First-principles data

A sheet of SnNbVS6 (Cm) (1 layer) was studied in HSE, where its net magnetization equals 0.2 μ_B/atom. Within GGA-PBE, the (100) facet of HfGeO₄ (Cmmm) (6.6 Å film) is found to have an EA of 6.5 eV. Within MACE-MPA-0 (machine-learned potential), the (11-20) facet of MoSiC₂ (P6₃mc) (4.6 Å film) is found to have a surface formation energy of 2.1 J/m^2. The (001) facet of rutile-type IrO₂ (8.0 Å film) was studied in GGA-PBE, where its DOS within ~0.2 eV of EF equals 0.883 states/eV per atom. Within SevenNet-0+D3(BJ) (machine-learned potential), Cd2ZnHgTe4 (Cm) is found to have a G_Hill of 8.74 GPa, a Young's modulus E in the Hill approximation of 24.49 GPa, a frequency of the highest optical mode at Γ in the computed cell of 166.2 1/cm, an enthalpy of mixing ΔH_mix from the Cm end members CdHgTe₂ and CdZnTe₂ of 3.343 meV atom⁻¹, a Poisson's ratio from the Hill-averaged bulk and shear moduli of 0.401 and a polycrystalline longitudinal elastic wave velocity vl of 2.900 km/s. The (11-20) facet of Al₃InAsSb₃ (R3m) (13.0 Å film) was studied in HSEsol, where its ionisation energy equals 5.1 eV. Within LDA+U, NiClI (R3m) is found to have a net magnetization of 0.7 μ_B/atom. The (001) surface of LaNiBN (P4/nmm) (22.4 Å film) was studied in PET-OMat-S (machine-learned potential), where its surface formation energy equals 0.7 J/m^2. As measured, bulk SiO2 (P42/mnm) has an optical gap of 8.75 eV (single crystal, 290 K, optical absorption threshold). The (0001) surface of alpha-quartz SiO2 (P3121) (9.2 Å film) was studied in r²SCAN, where its theoretical Eg^dir equals 4.127 eV. An As dopant on a Te site in WVSe₂Te₂ (P-6m2) (1 in 8) was studied in rVV10, where its DOS within ~0.4 eV of EF equals 0.423 states/eV per atom, its spin polarisation near the Fermi level equals -5.59 %, its net spin magnetisation per cell equals 2.737 μB and its largest single-site spin moment (m_max) equals 0.681 μB. Within GGA-PBEsol, the (11-20) surface of Mg3HgSTe3 (P3m1) (11.1 Å film) is found to have an EA of 3.9 eV. A neutral Si vacancy (site 1 of 3) in ZrTi3Si8 (C222) (24-atom cell, from the pure elements) was studied in GGA-PBEsol, where its defect formation energy equals 2.9 eV. Within HSE06@PBE, the (100) facet of GeSiO₄ (P-42₁m) (8.7 Å film) is found to have a theoretical band gap Eg of 4.7 eV. As substituting for S in ZrHfS2Se2 (P-3m1) (1 in 8) was studied in PBE+D3(BJ), where its length of lattice vector a equals 3.672 angstrom, its unit-cell parameter c equals 11.71 angstrom, its mean dopant-site bond length (CN = 3) equals 2.689 angstrom and its relative variation of the volume per atom equals -0.942 %. In the lab, GaN (P63mc) shows an ionisation energy of 7.5 eV (p-type; sum of electron affinity and band gap). Within GGA-PBEsol, the (110) facet of zinc-blende GaN (7.9 Å film) is found to have an ionisation energy of 5.8 eV. In the lab, MoN (P63mc) shows a band gap of 0 eV (a metal, no gap). MoN (I4/mmm) was studied in GGA-PBE, where its theoretical band gap Eg equals 0.0 eV.